Computed values

Calculations on rocksalt ScN (space group Fm-3m) (+2.4% uniaxial strain along [110], other dimensions held) with GGA-PBEsol yield a lowest zone-center optical phonon frequency (negative if imaginary) of 260.5 1/cm.

Calculations on Li2CdFeO3 (space group P42/mnm) with r²SCAN yield a net magnetization of 0.00 μB per atom.

As measured, GaP (F-43m) at ambient pressure has a volume of 20.24 Å³/atom (diffraction). Calculations on GaP (space group P63/mmc) (at 1.5 GPa) with LDA yield a V/N of 21.4 A^3/atom.

Experiment gives unstrained SrTiO3 (Pm-3m) a band gap of 3.2 eV (powder, photoelectrochemical photocurrent spectrum). Calculations on orthorhombic SrTiO3 (space group Imma) (-1.5% uniaxial strain along [100]) with GGA-PBE yield a calculated band gap of 1.98 eV.

With LDA, we obtain for trigonal NiCu7In4 (space group P-3m1) a density of states N(E) averaged over approximately EF ± 0.4 eV of 0.266 states/eV per atom.

Calculations on cubic EuTe (space group Fm-3m) (+2% uniaxial strain along [111]) with WC (remark: doubtful) yield a density of states N(E) averaged over approximately EF ± 0.2 eV of 0.064 states/eV per atom and a spin polarization near the Fermi level of 94.40 %.

Calculations on β-MoNi4 with WC yield a density of states N(E) averaged over approximately EF ± 0.2 eV of 1.016 states/eV per atom.

Calculations on cubic Al2AsSb (space group F-43m) with GGA-PBEsol yield a density of 3.995 g cm⁻³, a mean distance to the closest neighbouring atom of 2.529 angstrom and an a of 11.86 angstrom.

With GGA-PBEsol, we obtain for cubic Rb2WTlF6 (space group Fm-3m) a V/N of 20.0 A^3/atom.

Calculations on trigonal HfSi2C3 (space group P3m1) with PET-MAD-S 1.6 (machine-learned potential) yield a bulk elastic modulus of 183 GPa.

With r²SCAN, we obtain for monoclinic Al2WMo (space group C2/m) (+2% biaxial strain in the (001) plane) a density of states N(E) averaged over approximately EF ± 0.2 eV of 0.473 states/eV per atom, a Fermi-surface average of vF of 6.551 10⁵ m/s, an E(ε) − E(0) of 13.93 meV/atom and a mean in-plane stress (negative in compression) of 7.224 GPa.

Calculations on Cd4Zn2S5Te (space group P3m1) with revPBE yield a V/N of 26.0 A^3/atom.

Calculations on orthorhombic Cs2Pt3S2Se2 (space group Fmm2) (+1% biaxial strain in the (001) plane) with HSE06@PBE yield a calculated Eg^dir of 2.537 eV.

Calculations on monoclinic Al3GaO6 (space group Cm) (+3% biaxial strain in the (010) plane) with GGA-PBE yield an a of 12.46 angstrom, a cell length b of 2.944 angstrom, a lattice constant c of 5.892 angstrom, a density of 3.903 g cm⁻³, a mean distance to the closest neighbouring atom of 1.832 angstrom and a shortest O–X distance (X in the first shell) of 1.777 angstrom.

Calculations on tetragonal BaCaNb2O6 (space group P4/mmm) (-1.5% biaxial strain in the (001) plane) with GGA-PBEsol yield a calculated band gap of 0.00 eV.

Calculations on orthorhombic YRe2SiC (space group Cmcm) with r²SCAN yield a d_max from Si to its first coordination shell of 2.490 angstrom.